Simulation summary

formula, symmetry, case, method, work function Φ [eV], experiment
orthorhombic Ba2AuSe, "Cmcm, no. 63", "(001)-oriented surface, 11.8 Å thick", HSE, 2.2, -
rhombohedral Ti2GaN, "R3m, no. 160", "(11-20)-oriented surface, 4.4 Å thick", GGA-PBEsol, 3.6, -
orthorhombic Pt6Cu5As, "Immm, no. 71", "(001)-oriented surface, 5.9 Å thick", r²SCAN, 5.2, -
Zr4VCN4, I4mm, "(110) surface, 9.0 Å film", GGA-PBEsol, 2.6, -
D024 TiPt3, -, "(0001)-oriented surface, 15.7 Å thick", HSE, 5.3, "TiPt3 (Pm-3m): work function 5.02 eV (single crystal, (111) face, ultraviolet photoelectron spectroscopy)"
MgHfZrAg, -, "film, in (110) orientation,, around 9 angstroms thick, outermost silver swapped out for zinc", HSE, 3.8, -
V2WSi2, P4/mbm, "(100) surface, 9.7 Å film", r²SCAN, 4.7, -
Mg3Au4Zn, P4/mmm, "(110) surface, 6.9 Å film", GGA-PBEsol, 4.3, -
tetragonal Sc3NiZn2, "P4/mmm, no. 123", "(110)-oriented surface, 9.1 Å thick", LDA, 3.3, -
orthorhombic UWC2, "Pnma, no. 62", "(001)-oriented surface, 16.5 Å thick", SCAN+rVV10, 4.9, -
Hf3Si, Pm-3m, "(111) surface, 12.2 Å film", HSE, 4.0, -
tetragonal Mg4AlSn, "P4/mmm, no. 123", "(101)-oriented surface, 3.9 Å thick", MS-B86bl, 3.6, -
tetragonal Hf2CrRh, "P4/mmm, no. 123", "(110)-oriented surface, 9.0 Å thick", GGA-PBEsol, 4.2, -
hexagonal CaPtP, "P-6m2, no. 187", "(11-20)-oriented surface, 22.1 Å thick", v2-sregTM, 4.0, -
Zr2C, -, "(001) film, about 9 Å thick, with Hf for the outermost Zr", vdW-DF3-opt1, 3.9, -
orthorhombic HfPtGe, "Pnma, no. 62", "(001)-oriented surface, 7.6 Å thick", mBEEF, 3.8, -